First-principles data

| crystal | space group | system | method | remark | result | observed |
|---|---|---|---|---|---|---|
| Mn3Zn2Al | P4/mmm | (110) surface, 3.9 Å film | DFT (PBE) | - | net magnetic moment μ 1.85 μB per atom | - |
| ordered W₀.₅Mo₀.₅N | P3m1, trigonal | ε_biaxial = -2%, strain plane (0001) | DFT (PBE) | - | mean density of states in a window of roughly ±0.4 eV centred on EF 0.382 states/eV per atom | - |
| BaMgC₂O₆ | R-3m, rhombohedral | (11-20) face, 5.1 Å thin film | r2SCAN meta-GGA | doubtful: it includes the strain energy of another functional's geometry | E_surf 0.87 J/m2 | - |
| B₂NAs | P-4m2, tetragonal | S dopant on an As site (S_As), 1/8 substitution | DFT (PBEsol) | - | computed energy gap between occupied and unoccupied states 0.000 eV | - |
| CaPd5 | P6/mmm | Cd substituting for Ca, 1 in 6 | DFT (PBE) | - | mean density of states in a window of roughly ±0.4 eV centred on EF 0.825 states/eV per atom | - |
| ordered HfS₁.₅Se₀.₅ | Cm, monoclinic | 2D sheet, 1L nanosheet | r2SCAN+D3(BJ) | - | E_vac − E_VBM 6.36 eV | - |
| ordered In₀.₅Al₁.₅O₃ | R3, rhombohedral | neutral vacant O site (Va_O) (4-fold site), 40-atom supercell | r2SCAN meta-GGA | - | avg. 1NN radial relaxation around the defect (+ outward, − inward) -0.053 angstrom; largest displacement of a host atom 0.515 angstrom | - |
| Sc₃In₂GaN₆ | P3m1, trigonal | Pb dopant on an In site (Pb_In) (site 1 of 2), 1/6 substitution | DFT (PBEsol) | - | lattice parameter a 3.200 angstrom; unit-cell parameter c 15.59 angstrom; average nearest-neighbor distance at the 6-coordinate dopant site 2.405 angstrom; relative variation of the volume per atom 1.515 % | - |
| Mg3CuO4 | Pm-3m | neutral O vacancy (next to 6 Mg), 32-atom cell | r2SCAN meta-GGA | - | avg. 1NN radial relaxation around the defect (+ outward, − inward) 0.065 angstrom; largest displacement of a host atom 0.065 angstrom | - |
| SnGe3S4 | - | sheet | HSE06 hybrid DFT | - | computed band gap Eg 2.32 eV | - |
| ZnGeN₂ | P2₁/c, monoclinic | - | r2SCAN meta-GGA | - | total (electronic + ionic) dielectric constant 9.7 | - |
| SrCaSTe | R3m, rhombohedral | (11-20) face, 6.6 Å thin film | PET-OMAD-S (machine-learned potential) | - | E_surf 0.72 J/m2 | - |
| ScGe₂SbTe₅ | P3m1, trigonal | neutral O interstitial defect (Oᵢ), 36-atom host supercell, chemical potentials taken from the elemental phases | DFT-LDA | doubtful: it includes the strain energy of another functional's geometry | formation energy -2.74 eV | - |
| CuPt-type In₀.₅Ga₀.₅As | - | (11-20) face, 10.6 Å thin film | DFT-LDA | - | E_surf 0.66 J/m2 | - |
| Ca2Pt3O8 | R-3m | - | DFT (PBE) | - | modulus of rigidity (Hill average) 43.56 GPa; VRH Young's modulus 116.4 GPa; single-crystal elastic constant C11 224.1 GPa; single-crystal elastic constant C12 103.7 GPa; single-crystal elastic constant C13 73.95 GPa; single-crystal elastic constant C33 150.3 GPa | - |
| InGaPSb | R3m | (11-20) surface, 8.5 Å film | DFT (PBEsol) | - | average nearest-neighbor distance 2.461 angstrom; z_max − z_min of the slab's atomic positions 7.163 angstrom; closest atom–atom distance 2.314 angstrom | - |
| α-As₂Se₃ | - | 2D sheet, 3 monolayers | PBE+D3(BJ) | - | computed band gap Eg 1.07 eV | bulk As2Se3 (monoclinic, P21/c): optical gap 2.0 eV (single crystal, 10 K, direct-transition fit to absorption edge) |
| Ga3AlAs3Sb | Pmm2 | - | PBE+D3 | - | computed band gap Eg 0.23 eV | - |
| MgCuO₂ | I4₁/amd, tetragonal | (001) face, 9.1 Å thin film | MACE-MPA-0 (machine-learned potential) | - | E_surf 0.27 J/m2 | - |
| FeCoNi | I4mm, tetragonal | (100) face, 5.0 Å thin film | DFT (PBE) | - | vacuum work function 4.44 eV | - |
| ScFeCl₆ | R3, rhombohedral | 2D sheet, 2 monolayers | LAK | - | electron affinity 6.42 eV | - |
| Sc4AlInN6 | Pm | - | r2SCAN+D3(BJ)-ATM | doubtful: it includes the strain energy of another functional's geometry | enthalpy of formation -1.66 eV atom⁻¹ | - |
| wurtzite CdSe | - | (10-10) face, 11.2 Å thin film | HSE06 hybrid DFT | - | electron affinity 4.15 eV | CdSe (wurtzite, P63mc): electron affinity 4.95 eV (300 K) |
| MnZnPCl | R3m | sheet, 3 layers | DFT-LDA | not the ground state | computed band gap Eg 0.00 eV | - |
| ordered PbSe₀.₇₅Te₀.₂₅ | C2/m, monoclinic | (100) face, 21.4 Å thin film | revPBE | - | electron affinity 4.24 eV | - |
| Al₂InGaSe₄ | - | neutral vacant Se site (Va_Se) (next to 2 Al and 1 Ga) in a sheet, 32-atom supercell | DFT (PBEsol) | doubtful | E_vac − E_VBM 5.62 eV | - |
| ordered Ga₀.₇₅Al₀.₂₅N | C2/m, monoclinic | (010) face, 6.0 Å thin film | PET-OMat-S (machine-learned potential) | - | E_surf 1.77 J/m2 | - |
| rock-salt NaH | - | - | PET-MAD-S 1.6+D3(BJ) (machine-learned potential) | - | cell volume per atom 13.1 Å^3/atom | volume 14.53 Å³/atom (diffraction) |
| TiCoSi | P31m | Ga substituting for Si (next to 3 Co and 6 Ti), 1 in 9 | DFT (PBE) | - | energy of substitution 1.21 eV | - |
| InGa₃AlBP₆ | P1, triclinic | - | GFN1-xTB (tight binding) | - | polycrystalline transverse sound velocity 3.343 km/s; ΘD (elastic) 403.9 K | - |
| cubic perovskite BaSnO₃ | - | Zr dopant on a Sn site (Zr_Sn), 1/8 substitution | r2SCAN meta-GGA | - | computed maximum bandgap in the neighbourhood of the Fermi energy 2.022 eV; computed energy gap between occupied and unoccupied states 2.022 eV | undoped BaSnO3 (cubic perovskite, Pm-3m): band gap 3.17 eV (single crystal, 5 K, optical absorption) |
| Mg4ZnCd2O7 | Cm | - | DFT (PBE) | - | cell volume per atom 11.0 Å^3/atom | - |